Calculated properties

We ran GGA-PBEsol on Zr6FeBi2 (P-62m) and found that its density ρ is 8.81 g cm⁻³ and its N(E_F) is 1.00 per eV per atom. We ran r²SCAN on Ti2SbN (P63/mmc) and found that its net magnetization is 0.00 μB per atom. When SrLaOs2N4 (P4/mmm) is calculated with r²SCAN, the electron-phonon resistivity at 300 K along the direction of highest conductivity is 7.50 uOhm cm, the ratio of the resistivity along the least conductive direction to that along the most conductive is 3.87, the phonon-limited resistivity at 77 K from the Ziman formula (r2SCAN) is 1.32 uOhm cm, the r2SCAN phonon-limited TCR at 300 K is 0.429 % per K, the τ_Drude (300 K, r2SCAN) is 12.5 fs and the ħω_p (r²SCAN) is 6.27 eV. When Tl2SnS3 (C2/m) is calculated with r²SCAN+rVV10, the net magnetization is 0.00 μB per atom. When Y3SnC (Pm-3m) is calculated with GGA-PBEsol, the ratio of the resistivity along the least conductive direction to that along the most conductive is 1.00, the electron-phonon resistivity at 300 K along the direction of highest conductivity is 28.51 uOhm cm, the 300 K nanowire resistivity for a square cross section 8 nm on a side is 61.9 uOhm cm, the Drude relaxation time at 300 K is 17.7 fs, the ħω_p (PBEsol) is 3.12 eV and the Ziman resistivity ρ_e-ph at T = 77 K is 4.16 uOhm cm. When CaZnSb2 (I4/mmm) is calculated with r²SCAN+rVV10, the photon-energy span of the hyperbolic band is 1.17 eV, the chroma is 14, the L* is 67, the CIE a* is 1, the CIE b* is -14 and the lowest of the three principal plasma energies is 0.86 eV. We ran GGA-PBE on ReAlSi (P4/mmm) and found that its E_f is -0.40 eV atom⁻¹. When tetragonal hafnium dihydride is calculated with r²SCAN, the density ρ is 11.61 g cm⁻³, the formation energy with respect to competing phases is -54 meV per atom and the N(E_F) is 0.15 per eV per atom. Experimentally, it has a density of 11.4 g/cm³ (tetragonal, 298 K). When Ac2TiO5 (Pnma) is calculated with r²SCAN, the density ρ is 7.22 g cm⁻³, the formation energy with respect to competing phases is -1 meV per atom and the E_coh is 6.88 eV atom⁻¹. We ran GGA-PBE on NbCrP (Pnma) and found that its E_f is -0.75 eV atom⁻¹. When Ni2TaTe3 (P21/m) is calculated with r²SCAN+rVV10, from the Fermi surface, the mean plasma frequency is 1.92 eV. We ran GGA-PBEsol on 1T-SiTe2 (P-3m1) and found that its intrinsic resistivity at 300 K is 62.8 uOhm cm. When ordered NaTa0.5Nb0.5S2 (P-6m2) (temperature: 300) is calculated with Boltzmann equation in r²SCAN, the directionally averaged lattice thermal conductivity κ_L at 300 K from the r2SCAN phonon BTE is 13.93 W m-1 K-1. We ran r²SCAN on Bi(BF4)F2 (P1) and found that its calculated E_g (direct) is 5.90 eV. We ran HSE on cesium platinum iodide (Cs2PtI6) (I4mm) and found that its calculated E_g (direct) is 1.05 eV. When Cs2PtI6 (Fm-3m) is measured, the optical gap is 1.3 eV (powder, UV-vis-NIR with integrating sphere). When NaCu2Se2 (P42/m) is calculated with r²SCAN, the density ρ is 4.63 g cm⁻³, the formation energy with respect to competing phases is 36 meV per atom, the E_coh is 3.31 eV atom⁻¹ and the N(E_F) is 0.29 per eV per atom.